We ran DFT (PBE) on HfZr3O8 (C2/m) and found that its formation energy is -3.42 eV per atom. When β-Zn₂V₂O₇ (C2/m) is calculated with PW91 (remark: doubtful: it includes the strain energy of another functional's geometry), the formation energy is -2.13 eV per atom. We ran DFT (PBEsol) on KNaNb₂O₆ (R3) (remark: doubtful: it includes the strain energy of another functional's geometry) and found that its formation energy is -2.49 eV per atom. When GeSi₂C₂Sn (P3m1) is calculated with DFT (PBE), the formation energy is 0.41 eV per atom. We ran r2SCAN+rVV10 on Heusler ScAu₂In (remark: doubtful: it includes the strain energy of another functional's geometry) and found that its formation energy is -0.70 eV per atom. We ran MACE-MPA-0+D3(BJ) (machine-learned potential) on Si3Ge3N8 (Pm) and found that its formation energy is -0.74 eV per atom. When In₂SiGeO₇ (Imma) is calculated with DFT-LDA (remark: doubtful: it includes the strain energy of another functional's geometry), the formation energy is -2.28 eV per atom. We ran PET-OMat-S (machine-learned potential) on Si₇Ge (P-43m) and found that its formation energy is 0.01 eV per atom. We ran r2SCAN meta-GGA on WMoTe4 (Pmmn) (remark: doubtful: it includes the strain energy of another functional's geometry) and found that its formation energy is -0.19 eV per atom. When InGaSe₃ (R3m) is calculated with r2SCAN+rVV10, the formation energy is -0.67 eV per atom. When ferroelectric LiTaO3 (R3c) is calculated with MACE-MPA-0+D3(BJ) (machine-learned potential), the formation energy is -2.93 eV per atom. When it is measured, the formation enthalpy is -1416 kJ/mol (rhombohedral, powder, 298 K, oxide melt solution calorimetry with thermochemical cycle). We ran DFT (PBE) on LaNi2Pt3 (Cmmm) and found that its formation energy is -0.60 eV per atom. When RuRh₃Ni₂ (C2/m) is calculated with DFT (PBEsol), the formation energy is 0.08 eV per atom. We ran r2SCAN meta-GGA on GdCo₃Ni₂ (P6/mmm) (remark: doubtful: it includes the strain energy of another functional's geometry) and found that its formation energy is -0.10 eV per atom. When W₄S₅SeTe₂ (Cm) is calculated with PET-OMat-S+D3(BJ) (machine-learned potential), the formation energy is -0.64 eV per atom. We ran SCAN on Mg₂SnPBr₃ (P4/mmm) and found that its formation energy is -0.97 eV per atom. When MoSiC₂ (P6₃mc) is calculated with PET-OMAD-S (machine-learned potential), the formation energy is 0.28 eV per atom. When In₂AlAsSb₂ (Cm) is calculated with revPBE (remark: doubtful: it includes the strain energy of another functional's geometry), the formation energy is -0.19 eV per atom. We ran SevenNet-l3i5 (machine-learned potential) on SiO2 (Pna21) and found that its formation energy is -2.80 eV per atom. When SiO2 (low quartz (α-quartz), P3121) is measured, the formation enthalpy is -910.9 kJ/mol (298 K). When LiCuS (P4₂/mmc) is calculated with PBE+D3 (remark: doubtful: it includes the strain energy of another functional's geometry), the formation energy is -0.82 eV per atom. We ran r2SCAN meta-GGA on cubic CsSnCl3 (Pm-3m) and found that its formation energy is -1.61 eV per atom. When Al₃As₂Bi (I-4m2) is calculated with LAK (remark: doubtful: it includes the strain energy of another functional's geometry), the formation energy is -0.29 eV per atom. When Ta₄Nb₄C₅P₃ (Cm) is calculated with DFT (PBE), the formation energy is -0.32 eV per atom. We ran DFT (PBE) on Ni₂Cl₃Br (C2/m) (remark: doubtful: it includes the strain energy of another functional's geometry) and found that its formation energy is -0.69 eV per atom.